Ag8Sc (space group No. 139); PBEsol; atomic volume: 17.1 A^3/atom
InBi2SbSTe5 (space group No. 6); r²SCAN+D3(BJ); atomic volume: 32.1 A^3/atom
SiS2 (space group No. 33); PET-OMAD-S (machine-learned potential); atomic volume: 21.6 A^3/atom; vs measured: SiS2 (I-42d): volume 21.34 Å³/atom (diffraction)
ZnInScSe3 (space group No. 11); r2SCAN; atomic volume: 25.9 A^3/atom
ordered Ba0.5Sr0.5Ge2Sb2 (space group No. 10); vdW-DF-cx; atomic volume: 29.4 A^3/atom
Ag5HfMg4 (space group No. 123); r2SCAN; atomic volume: 18.3 A^3/atom
Ba8Cu3Au3Zn2 (space group Fmm2); PET-OMAD-S (machine-learned potential); atomic volume: 31.6 A^3/atom
Sc2VC2 (space group C2/c); MACE-MPA-0 (machine-learned potential); atomic volume: 13.5 A^3/atom
SnTi3Sc2Na2O12 (space group No. 146); PBEsol; atomic volume: 11.1 A^3/atom
ordered Mg0.5Cd0.5S (space group No. 26); HSE06; atomic volume: 24.0 A^3/atom
Sr2Si3 (space group No. 63); r2SCAN; atomic volume: 24.6 A^3/atom
GaAlMgGeN4 (space group No. 46); r2SCAN; atomic volume: 11.4 A^3/atom